First-principles data

PBEsol predicts that Sb2TiAlO6 (Pmm2) (at 5 GPa) has a density of states within about 0.2 eV of the Fermi level of 0.213 states/eV per atom, a spin polarisation near the Fermi level of 45.50 % and a largest spin moment on one atom of 0.483 μB.
TPSS predicts that ZnScInO₄ (R3m) (in the InGaZnO₄ lattice) has a computed smallest direct gap of 2.272 eV.
PBE predicts that ordered In₀.₅Ga₀.₃₇₅Al₀.₁₂₅N (Pm) (-2% isotropic strain within the (001) plane) has an electron effective mass of 0.08 electron masses.
PET-OMat-S (machine-learned potential) gives ordered CdS₀.₂₅Se₀.₂₅Te₀.₅ (Pm) ((001) biaxial strain, ε∥ = +3%, ε⊥ = 0) (remark: without LO-TO splitting) a highest zone-center phonon of 217 cm⁻¹.
PBEsol predicts that SnTiBa₂O₆ (P4/mmm) (+3% isotropic strain within the (001) plane) (remark: doubtful) has an energy relative to the unstrained cell of 21.54 meV/atom.
LDA gives CsCl-type RuHf (remark: without LO-TO splitting) a highest zone-center phonon of 173 cm⁻¹.
MACE-MPA-0 (machine-learned potential) predicts that CoRu₇ (Im-3m) (remark: without LO-TO splitting) has a highest zone-center phonon of 203 cm⁻¹.
LDA (VWN) gives Ti₃WO₈ (P2/m) (at 5 gigapascals) a density of states within about 0.4 eV of the Fermi level of 0.385 states/eV per atom.
LDA predicts that MoOS (F-43m) (applied [001]–[110] shear of +5.4%) has a magnetic moment of 0.66 μB per atom.
PET-OMat-S (machine-learned potential) gives LiCs3BrICl2 (P4/mmm) a formation energy of -1.72 eV per atom.
PBEsol gives ferroelectric orthorhombic HfO₂ (+1.6% isotropic strain within the (010) plane) a longest distance from O to its first shell of neighbours of 2.270 Å and a strain normal to the (010) plane of -1.118 %.
PBEsol predicts that Li₂Sb₂O₃Te₃ (R3) (under uniaxial strain of -1% in the [0001] direction) has a lattice constant a of 5.635 Å, a lattice constant c of 22.34 Å, a density of 5.580 g/cm³, a mean distance to the nearest neighbour of 2.342 Å, a shortest distance from Te to its first shell of neighbours of 2.932 Å and a longest distance from Te to its first shell of neighbours of 3.339 Å.
PBE+D3(BJ) predicts that ordered Ta₁.₅Nb₁.₅Br₈ (Cm) (+1% isotropic strain within the (001) plane) has a lattice constant a of 12.33 Å, a lattice constant b of 7.114 Å, a lattice constant c of 13.48 Å, a density of 6.197 g/cm³, a mean distance to the nearest neighbour of 2.621 Å and a shortest distance from Nb to its first shell of neighbours of 2.568 Å.
PBEsol predicts that SrZn2Sb2 (P-3m1) (at 6 GPa) has a change in volume of -9.509 %.
optB86b-vdW gives 1T-NbTe2 (P-3m1) (+3% biaxial strain in the (0001) plane) (remark: without LO-TO splitting) a highest zone-center phonon of 240 cm⁻¹. As measured, unstrained NbTe2 (monoclinic distorted 1T, C2/m) has a highest zone-centre phonon of 254.1 cm⁻¹ (Raman spectroscopy).
PET-OMAD-S (machine-learned potential) gives CdAg₅Ge₂ (Pmm2) a formation energy of 0.06 eV per atom.